1. tetragonal scandium titanium gallium carbide (Sc₂TiGaC) [No. 123]: rVV10 (remark: doubtful: it includes the strain energy of another functional's geometry) formation enthalpy -0.62 eV atom⁻¹
2. monoclinic cadmium yttrium selenide (CdY₄Se₇) [No. 8]: PET-OMat-S (machine-learned potential) G_H 26.46 GPa, VRH Young's modulus 69.25 GPa, Poisson's ratio (Voigt–Reuss–Hill average) 0.309, polycrystalline longitudinal sound velocity 4.190 km/s, polycrystalline transverse sound velocity 2.205 km/s, θ_D from the mean sound velocity 247.9 K
3. orthorhombic magnesium zinc oxide (Mg₄ZnO₅) [No. 71], at p = 4 GPa: HSE06 calculated VBM–CBM gap 5.34 eV
4. hexagonal intermetallic Zr₂Al [No. 189]: HSE06 formation enthalpy -0.29 eV atom⁻¹
5. trigonal TiSn₃S₆Te₂ [No. 156], uniaxial strain ∥ [112̄0]: -1.5%: r²SCAN+D3(BJ) calculated VBM–CBM gap 0.00 eV
6. orthorhombic lead cadmium sulfide (PbCd₂S₃) [No. 44]: N12 (remark: doubtful) hole conductivity effective mass (directional harmonic mean) 1.367 m_0
7. hexagonal silver platinum gallium germanide (Ag₄Pt₂GaGe) [No. 187]: SevenNet-l3i5 (machine-learned potential) G_H 23.35 GPa, VRH Young's modulus 65.28 GPa, elastic stiffness c11 155.8 GPa, elastic stiffness c12 122.6 GPa, elastic stiffness c13 76.47 GPa, elastic stiffness c33 123.6 GPa
8. HgSn2ZnSe4 [C2/m]: PBEsol ⟨d⟩ from the Se site to its 6 NNs 2.861 Å
9. tetragonal sodium aluminum gallium selenide (Na₂AlGaSe₄) [No. 82]: PET-OMAD-S (machine-learned potential) formation enthalpy -0.91 eV atom⁻¹
10. hcp elemental ruthenium, under uniaxial strain of +3% in the [0001] direction, other dimensions fixed: r²SCAN average distance from each atom to its closest neighbor 2.695 Å, d_min(Ru–first shell) 2.695 Å, maximum distance from Ru to its first-shell neighbors 2.701 Å
11. HgGa4P4Se [R3m]: HSEsol+SOC calculated E_g^dir 1.440 eV
12. delafossite copper aluminum dioxide [No. 166], +1% biaxial strain parallel to (101̄0): PET-OMat-S+D3(BJ) (machine-learned potential) strain-induced change in total energy 2.946 meV atom⁻¹, mean biaxial stress (tension positive) 4.615 GPa
13. hexagonal intermetallic LaCu₂In₃ [No. 191]: HSE06 formation enthalpy -0.35 eV atom⁻¹
14. CaBr2Cl2 [P-1]: r²SCAN+D4 (remark: doubtful: it includes the strain energy of another functional's geometry) E_mix (ref. CaCl₄ and CaBr₄, both P1̄) -10.43 meV atom⁻¹
15. BaAuGaGe2 [I-4m2]: PBEsol formation enthalpy -0.50 eV atom⁻¹
16. half-Heusler TaIrSn: HSE06 calculated VBM–CBM gap 1.63 eV; vs measured: optical gap 2.4 eV (diffuse reflectance)
17. trigonal W₂Ta₂S₇Se [No. 156]: r²SCAN+D3(BJ) volume per atom 19.0 Å3/atom
18. 1T-tantalum(IV) selenide, uniaxial strain ∥ [112̄0]: -0.8%: HSE06+D3(BJ) volume per atom 20.1 Å3/atom; vs measured: unstrained TaSe2 (P63/mmc): volume 21.67 Å³/atom (diffraction)
19. MnP-type platinum monogermanide [No. 62], +3% biaxial strain parallel to (001): r²SCAN volume per atom 16.9 Å3/atom; vs measured: unstrained PtGe (Pnma): volume 16.14 Å³/atom (diffraction)
20. monoclinic strontium calcium germanide (SrCa₃Ge₄) [No. 8], uniaxial strain ∥ [100]: -1%: PBEsol density of states within about 0.2 eV of the Fermi energy 0.432 states/eV per atom, strain-induced change in total energy 0.614 meV atom⁻¹, uniaxial stress σ (positive in tension) -0.838 GPa
21. triclinic Mg₄Cd₂Te₅Se [No. 1]: LDA formation enthalpy -0.68 eV atom⁻¹
22. orthorhombic SnGe₄Pb [No. 44], at p = 3 GPa: r²SCAN density of states within about 0.2 eV of the Fermi energy 0.117 states/eV per atom
23. Rb2LiIrI6 [P-3m1], at 4 GPa: MS2 calculated VBM–CBM gap 1.40 eV
24. RbLiSnCl6 [P312], at 3 GPa: r²SCAN (remark: without LO-TO splitting) top zone-centre optical mode 344 1/cm